{"formula": "TlAsTe2", "sg": "No. 160", "xc": "PBEsol", "remark": "doubtful: the gap is so narrow that the bands may be crossed or inverted", "calculated lowest direct bandgap [eV]": 0.406}
{"formula": "SrZn5", "sg": "No. 191", "xc": "PET-OMAD-S (machine-learned potential)", "remark": "without LO-TO splitting", "highest phonon wavenumber at q = 0 (without LO–TO splitting) [cm⁻¹]": 206}
{"formula": "NbAg3Au", "sg": "Cm", "xc": "PBEsol", "average DOS within approximately ±0.4 eV of the Fermi level [states/eV per atom]": 0.787, "G_VRH [GPa]": 38.83, "Hill-averaged Young's modulus [GPa]": 107.4, "frequency of the highest optical mode at Γ in the computed cell [cm⁻¹]": 188.1, "NbAu4–NbAg4 mixing energy (I4/m endmembers as reference) [meV per atom]": -34.13, "ν_VRH": 0.383}
{"formula": "HgZn3Te4", "sg": "Amm2", "xc": "HSE06", "average volume per atom [Å³ per atom]": 30.5}
{"formula": "Al3P2Sb", "sg": "No. 119", "case": "ε_biax = -1% in the (001) plane", "xc": "SOGGA", "strain-induced change in total energy [meV per atom]": 1.563, "half-trace of the in-plane stress tensor (compression negative) [GPa]": -1.077}
{"formula": "NbTa2Mo", "sg": "No. 216", "xc": "PBEsol", "average DOS within approximately ±0.2 eV of the Fermi level [states/eV per atom]": 1.060, "⟨v_F⟩ [10⁵ m/s]": 6.010, "free-carrier plasma energy averaged over all directions [eV]": 8.519, "ρ_0λ averaged over transport directions [10⁻¹⁶ Ω m²]": 4.891}
{"formula": "BeSnGe2P4", "sg": "No. 82", "xc": "PBEsol", "average volume per atom [Å³ per atom]": 20.4}
{"formula": "Ti6SnPb", "sg": "No. 38", "xc": "PBEsol", "longitudinal sound velocity v_l (polycrystalline) [km s⁻¹]": 4.925, "transverse acoustic velocity v_T in polycrystalline form [km s⁻¹]": 2.343, "Debye temperature derived from elastic moduli [K]": 301.6}
{"formula": "MgCd2Zn3S6", "sg": "No. 8", "xc": "r2SCAN", "orientationally averaged effective hole mass (harmonic average) [m_e]": 0.508}
{"formula": "Ag5Sn", "sg": "P-62m", "case": "-2% biaxial strain in the (0001) plane", "xc": "HSE06", "lowest zone-centre optic mode frequency (negative when imaginary) [cm⁻¹]": 59.91}
{"formula": "C15 ZrCo2", "sg": "Fd-3m", "case": "+0.8% uniaxial strain along [001]", "xc": "WC", "average DOS within approximately ±0.2 eV of the Fermi level [states/eV per atom]": 1.271}
{"formula": "Ba6SrCa2Zn3", "sg": "No. 35", "case": "ε_biax = -1.5% in the (001) plane", "xc": "r2SCAN", "calculated electronic band gap [eV]": 0.00}
{"formula": "Mg3CdSTe3", "sg": "No. 160", "xc": "r²SCAN+D3(BJ)-ATM", "remark": "doubtful", "orientationally averaged effective hole mass (harmonic average) [m_e]": 0.437}
{"formula": "Sr8RuRh3", "sg": "Pm-3m", "xc": "HSE06", "calculated electronic band gap [eV]": 0.00}
{"formula": "B3P2Sb", "sg": "No. 156", "xc": "HISS", "average volume per atom [Å³ per atom]": 13.5}
{"formula": "zinc-blende magnesium telluride", "xc": "PBEsol", "calculated lowest direct bandgap [eV]": 2.352, "measured": "band gap 3.6 eV"}